Computed values

## MgO4Ti3 (R-3)
r2SCAN+U results
volume: 10.9 Å³/atom

## KSb (P21/c)
r2SCAN+rVV10 results
volume: 37.5 Å³/atom
experiment: volume 37.39 Å³/atom (diffraction)

## IrLuO4 (P21/c)
r²SCAN results
volume: 11.7 Å³/atom

## ScBO3 (P21)
r²SCAN results
volume: 9.3 Å³/atom
experiment: ScBO3 (R-3c): volume 9.93 Å³/atom (diffraction)

## O7RuSi2 (P2)
r2SCAN+rVV10 results
volume: 13.1 Å³/atom

## Lu4O5 (C2/m)
r²SCAN results
volume: 14.7 Å³/atom

## Ba2O3 (C2/m)
r²SCAN results
volume: 18.6 Å³/atom

## HfTiSe3 (Pnma), no spin
r2SCAN+rVV10 results
volume: 21.3 Å³/atom